With r²SCAN+rVV10, we obtain for Ca2ZnSbAs [P21/m] (at 300 K) an ω at 50% κ_ph accumulation of 38 cm-1 and an ω at 90% κ_ph accumulation of 103 cm-1. With r2SCAN, we obtain for Ni2W(CN)8 [I4/mcm] a Ni phonon band center of 287 cm-1, a W phonon band center of 209 cm-1, a C phonon band center of 716 cm-1 and a N phonon band center of 632 cm-1. With r²SCAN+rVV10, we obtain for PtSeS [P21/m] (at 600 K) a phononic part of the thermal conductivity for heat flow along the crystallographic a axis of 1.4 W/m-K, a LTC along the b-axis of 36 W/m-K and a lattice thermal conductivity κ_l in the c direction of 31 W/m-K. When MoTe2 (P63/mmc) is measured, the thermal conductivity is 19 W/(m K) (single crystal, in the basal plane, 300 K, beam-offset TDTR) and the thermal conductivity is 2.5 W/(m K) (single crystal, along c, 300 K, TDTR). With r²SCAN+rVV10, we obtain for molybdenum ditelluride [P-6m2] (temperature: 300 K) a phononic part of the thermal conductivity for heat flow along the crystallographic a axis of 26 W/m-K, a LTC along the b-axis of 26 W/m-K and a lattice thermal conductivity κ_l in the c direction of 0.96 W/m-K.